First-principles data

| crystal | space group | system | theory | remark | result | lab value |
|---|---|---|---|---|---|---|
| Al3GaN4 | P3m1 | - | r2SCAN meta-GGA | - | computed largest energy gap near the Fermi level 3.908 eV; computed energy of the lowest unoccupied state relative to the highest occupied state 3.908 eV | Al0.75Ga0.25N (alloy, wurtzite, P63mc): band gap = 5.25 eV (film, 300 K, deep-UV photoluminescence) |
| triclinic SrAs₂S₄ | P1 | - | DD-r2SCANH | - | computed largest energy gap near the Fermi level 2.556 eV; computed energy of the lowest unoccupied state relative to the highest occupied state 2.556 eV | - |
| RbLiCrO4 | P63 | Hg substituting for Li, 1 in 6 | evGW@r2SCAN | doubtful | computed largest energy gap near the Fermi level 3.031 eV | - |
| CaMoO4 | C2/c | - | HISS | - | computed largest energy gap near the Fermi level 5.896 eV; computed energy of the lowest unoccupied state relative to the highest occupied state 5.896 eV | CaMoO4 (I41/a): band gap = 3.87 eV (powder, optical band gap) |
| monoclinic CaBiS₂Cl | C2/m | antimony replacing bismuth (SbBi), sublattice concentration 1/6 | RS-DDH | - | computed largest energy gap near the Fermi level 3.054 eV; computed energy of the lowest unoccupied state relative to the highest occupied state 3.054 eV | - |
| monoclinic Y₂VO₅ | C2/c | antimony replacing vanadium (Sb_V), sublattice concentration 1/4 | r2SCAN+rVV10 | - | computed largest energy gap near the Fermi level 1.628 eV; computed energy of the lowest unoccupied state relative to the highest occupied state 0.359 eV | - |
| monoclinic dilead molybdate | C2/m | fluorine replacing oxygen (FO) (site 3 of 4), sublattice concentration 1/20 | PBE0-1/3 | - | computed largest energy gap near the Fermi level 3.724 eV; computed energy of the lowest unoccupied state relative to the highest occupied state 3.724 eV; net spin magnetic moment per cell 1 μB | undoped Pb2MoO5 (C2/m): band gap = 4.25 eV (single crystal, optical absorption edge) |
| delafossite ScCuO₂ | R3̄m | rhodium replacing copper (RhCu), sublattice concentration 1/13 | r2SCAN+D3(BJ)-ATM | doubtful | computed largest energy gap near the Fermi level 1.522 eV; computed energy of the lowest unoccupied state relative to the highest occupied state 0.289 eV | undoped ScCuO2 (3-layer polytype, R-3m): optical gap = 3.88 eV (powder, UV-vis absorption spectra) |